[hybrid DFT (HSE06)] (110) Ir₃Ga₂Al surface (P4/mmm), 8.5 Å thick: calculated band gap = 0.0 eV
[vdW-DF-C09] MoInO₄ (Cmmm): calculated band gap = 0.0 eV
[hybrid DFT (HSE06)] (101̄0) ScIrSn surface (P6̄2m), 6.5 Å thick: calculated band gap = 0.0 eV
[HSEsol] (001) Ta₅W₆Mo surface (Immm), 6.8 Å thick: calculated band gap = 0.0 eV
[r2SCAN+rVV10+SOC] (010) Zr₂ZnAl surface (Amm2), 5.0 Å thick: calculated band gap = 0.0 eV
[mBJ] NaTiIrSn (F-43m): calculated band gap = 1.2 eV
[r2SCAN+D3(BJ)] Ta₂Pt₃S₂Se₈ (C2/m), sheet, 2-layer: calculated band gap = 0.0 eV
[LAK] PbZrO₃ (Amm2): calculated band gap = 3.3 eV
[PBEsol+D3(BJ)] (100) Al₂PAs surface (Pmn2₁), 7.9 Å thick: calculated band gap = 1.8 eV
[B3PW91] Pt₂SeS (P4₂): calculated band gap = 1.4 eV
[hybrid DFT (HSE06)] Y₃Ag₂Al (P3̄m1): calculated band gap = 0.0 eV
[DFT-PBEsol] Ag2HfS2Te (C2/m): calculated band gap = 0.8 eV
[HISS] Pt2ZnGe2, (11-20) film, about 9 Å thick (on the ordered crystal's own axes): calculated band gap = 0.0 eV
[WC] Mg2HgZnS4 (I-42m): calculated band gap = 1.7 eV
[DFT-PBEsol] TaV₅C₄ (C2/m): calculated band gap = 0.0 eV
[DFT-PBEsol] BaMg3Ga2 (C2/m): calculated band gap = 0.0 eV
[HSE12s] Cs₂HgBr (Cmcm): calculated band gap = 0.0 eV
[AM05] Ru2Te3 (R-3): calculated band gap = 0.0 eV
[DFT-PBEsol] (001) Fe₈Sn surface (I4/mmm), 5.3 Å thick: calculated band gap = 0.0 eV
[HISS] (010) Mg₂Cd₃S₂Se₃ surface (Cm), 4.2 Å thick: calculated band gap = 3.8 eV
[HSEsol] (101) HfV₂Ga₄ surface (I4/mmm), 12.0 Å thick: calculated band gap = 0.0 eV; vs experiment: bulk HfV2Ga4 (I4/mmm): band gap 0 eV (a metal, no gap)
[hybrid DFT (HSE06)] Hf₂ZrC₂N (P3m1): calculated band gap = 0.0 eV
[hybrid DFT (HSE06)] Ta4Nb5 (I4/mmm): calculated band gap = 0.0 eV
[HISS] Rb₂NiS₂ (Immm): calculated band gap = 3.1 eV
[hybrid DFT (HSE06)] (110) Mg₅HfAg₄ surface (P4/mmm), 4.5 Å thick: calculated band gap = 0.0 eV
[hybrid DFT (HSE06)] (112̄0) AuGaS₂ surface (R3̄m), 7.2 Å thick: calculated band gap = 3.1 eV
[PBEsol+SOC] FePdNi₄ (C2/m): calculated band gap = 0.0 eV
[BEEF-vdW] Ba2YMoO6 (Fm-3m): calculated band gap = 0.0 eV
[SCAN+rVV10] LiAl₂In₃S₄Se₄ (P4̄): calculated band gap = 1.9 eV
[hybrid DFT (HSE06)] (100) SrMnGe surface (P4/nmm), 9.9 Å thick: calculated band gap = 0.0 eV
[hybrid DFT (HSE06)] (101) V₂Ir₃Zn surface (P4/mmm), 10.7 Å thick: calculated band gap = 0.0 eV
[DFT-PBEsol] NbW2Mo4 (I4mm): calculated band gap = 0.0 eV